Task: estimate the PBE+D3(BJ) result for Al2NAs in P3m1.
Answer: volume 16 Å3/atom

In experiments on AgAlO2 (P63/mmc), the volume is 11.09 Å³/atom (diffraction).
Task: estimate the PBEsol+D3(BJ) result for 2H-silver aluminate.
Answer: volume 11 Å3/atom